Calculated properties

## cubic Ga2 Se1 Ti6 [Fm-3m, #225]
r2SCAN+SOC results
average volume per atom: 17.7 Å^3/atom

## orthorhombic Ag1 Co1 Cu2 In1 [Cmcm, #63]
PBEsol results
average volume per atom: 14.2 Å^3/atom

## trigonal Ba1 Nb4 O15 Sr4 [P3m1, #156]
HSE06 results
average volume per atom: 13.5 Å^3/atom

## tetragonal Cs4 Rb4 Se1 Te3 [I4mm, #107]
PBEsol results
average volume per atom: 50.9 Å^3/atom

## orthorhombic Ag1 Sn4 [Ccce, #68]
vdW-DF3-opt2 results
average volume per atom: 25.7 Å^3/atom

## trigonal Ag1 Au1 Pd1 Sn1 [P3m1, #156]
SevenNet-0 (machine-learned potential) results
average volume per atom: 19.1 Å^3/atom

## MoIr3Al2 [P4/mmm]
r²SCAN results
average volume per atom: 13.8 Å^3/atom

## monoclinic Al1 In1 P1 Sb1 [P21/m, #11]
PBEsol results
average volume per atom: 22.1 Å^3/atom

## Pt4Sn3GeSe4 [P1]
PBEsol results
average volume per atom: 20.0 Å^3/atom

## monoclinic Cu1 Ge2 Sr2 [C2/m, #12]
PBEsol results
average volume per atom: 24.5 Å^3/atom

## tetragonal Rb1 Sb1 Sr1 [P4/nmm, #129]
PBEsol results
average volume per atom: 44.4 Å^3/atom

## monoclinic S3 Sc8 Se3 Sn2 [C2/m, #12]
r²SCAN results
average volume per atom: 20.7 Å^3/atom

## tetragonal Au6 Cu2 Ti3 Zr1 [I4mm, #107]
r²SCAN results
average volume per atom: 16.6 Å^3/atom

## scheelite-type CaMoO4 [I41/a, #88]
PET-OMAD-S (machine-learned potential) results
average volume per atom: 12.8 Å^3/atom
experiment: volume = 12.98 Å³/atom (diffraction)

## monoclinic Ge2 Si3 [C2/c, #15]
PBEsol results
average volume per atom: 21.2 Å^3/atom

## monoclinic Cu2 F6 La1 [C2/m, #12]
r²SCAN results
average volume per atom: 14.8 Å^3/atom